TiCl4 (P2/c) by MACE-MPA-0+D3(BJ) (machine-learned potential) => volume 26.1 Å³/atom [expt.: TiCl4 (P21/c): volume 29.62 Å³/atom (150 K, diffraction)]
CaPbC2O6 (R-3, #148) by MACE-MPA-0 (machine-learned potential) => volume 14.0 Å³/atom
orthorhombic NaOH, +4.5% equibiaxial strain in (001) by r²SCAN => volume 11.1 Å³/atom [expt.: unstrained NaOH (P21/m): volume 10.98 Å³/atom (diffraction)]
lithium hafnium sulfide Li6Hf2S7 (C2/c, #15) by SevenNet-0 (machine-learned potential) => volume 18.5 Å³/atom
HfNbAlC (P-6m2) by GGA-PBEsol => volume 15.3 Å³/atom
SnZnO2 (P4mm) by r2SCAN+rVV10 => volume 16.7 Å³/atom
ScBi2SbTe6 (R3m, #160) by PBE+D3(BJ) => volume 31.9 Å³/atom
cubic Ba2BiTaO6 (Fm-3m), -0.75% uniaxial strain along [001] by GGA-PBE => volume 16.2 Å³/atom
KMgLaMoO6 (F-43m) by vdW-DF-cx => volume 12.3 Å³/atom
In2AlSb3 (I-4m2) by SCAN => volume 32.8 Å³/atom
GeSb2S4 (R3m, #160), +0.75% equibiaxial strain in (0001) by DFT-LDA => volume 21.9 Å³/atom
B20 MnSi (P213), -2.25% biaxial strain in the (001) plane by GGA-PBEsol => volume 10.8 Å³/atom [expt.: unstrained MnSi (P213): volume 11.84 Å³/atom (diffraction)]
PbSnSSe (Pm), -1% biaxial strain in the (001) plane by rev-vdW-DF2 => volume 26.5 Å³/atom
GeSi3 (P3m1, #156) by PET-OMAD-S (machine-learned potential) => volume 20.6 Å³/atom
rhombohedral Sb (R-3m), -2.25% uniaxial strain along [1-100] by DFT-LDA => volume 28.7 Å³/atom [expt.: unstrained Sb (R-3m): volume 29.99 Å³/atom (78 K, diffraction)]
zinc blende InAs (F-43m, #216), -1% equibiaxial strain in (001) by GGA-PBEsol => volume 27.9 Å³/atom [expt.: unstrained InAs (F-43m): volume 27.79 Å³/atom (diffraction)]
ruthenium carbide Ru3C (Cmcm, #63), under an applied pressure of 6 GPa by r2SCAN+rVV10 => volume 11.3 Å³/atom
Ti2PbSnO6 (Pmm2) by SevenNet-l3i5 (machine-learned potential) => volume 20.9 Å³/atom
Heusler TiRu2Al by GGA-PBEsol => volume 13.7 Å³/atom
Zr-Ag-Ni compound Zr2AgNi (P4/mmm, #123) by GGA-PBE => volume 18.4 Å³/atom
silver selenide AgSe (C2/c, #15) by DFT-LDA => volume 20.1 Å³/atom
scandium yttrium indium nitride Sc3YIn2N6 (C2/m, #12) by CHGNet 0.3.0+D3(BJ) (machine-learned potential) => volume 12.2 Å³/atom
cubic PbTiO3, Pmmm initial structure by GGA-PBE => volume 12.5 Å³/atom [expt.: PbTiO3 (P4mm): volume 12.67 Å³/atom (158 K, diffraction)]
gahnite (ZnAl2O4), +3% equibiaxial strain in (001) by GGA-PBE => volume 10.0 Å³/atom [expt.: unstrained ZnAl2O4 (Fd-3m): volume 9.46 Å³/atom (diffraction)]